Computed values

## Cd₃SSe₂ (space group Cmc2₁), (110)-oriented surface, slab thickness = 12.7 Å
LAK results
ionization potential: 6.24 eV

## chalcopyrite AgAlSe2 (space group I-42d), (110) surface, 10.7 Å film
r²SCAN results
ionization potential: 6.04 eV

## Ge₂N₂O (space group Cmc2₁), (010)-oriented surface, slab thickness = 11.6 Å
GGA-PBE results
ionization potential: 6.61 eV

## GeCrTe₃, Ga_Cr defect in a sheet, 1 out of 6
HSE06 results
ionization potential: 5.33 eV

## LiAgReI₆ (space group R3), two-dimensional crystal, layer number N = 1
optB88-vdW results
ionization potential: 5.74 eV

## MgC₂ (space group I4/mmm), (001)-oriented surface, slab thickness = 11.2 Å
HSE06@PBE results
ionization potential: 7.65 eV

## ZnSnO3 (space group C2/m), (100) surface, 18.9 Å film
HSE06@PBE results
ionization potential: 7.61 eV

## In₅As₃Sb₂ (space group I4̄m2), (100)-oriented surface, slab thickness = 4.4 Å
GGA-PBEsol results
ionization potential: 4.74 eV

## cubic K₂SiF₆, (110)-oriented surface, slab thickness = 8.6 Å
GGA-PBE results
ionization potential: 8.23 eV

## GeSi3 (space group R3m), (11-20) surface, 7.8 Å film, hydrogen-capped
HSE06@PBE results
ionization potential: 5.03 eV

## Sb2Se3 (space group Pnma), sheet, 3 layers
PBEsol+D3(BJ) results
ionization potential: 5.08 eV
experimental value: Sb2Se3 (orthorhombic, Pbnm setting, Pnma): ionisation energy = 5.13 eV ((100) face, XPS valence band edge and secondary electron cut-off)

## HgCdSe₂, (112̄0)-oriented film, approximately 9 Å thick, with S on the outermost Se sites
HSE03 results
ionization potential: 6.18 eV